How well do first-principles methods describe Mn5Si2 (P41212)?

Density
- measured: 6.353 g/cm³ (low-temperature, Mn5Si2 type)
- calculated, DFT (r2SCAN): 6.14 g/cm³

Volume
- measured: 12.35 Å³/atom (diffraction)
- calculated, DFT (r2SCAN): 12.79 Å³/atom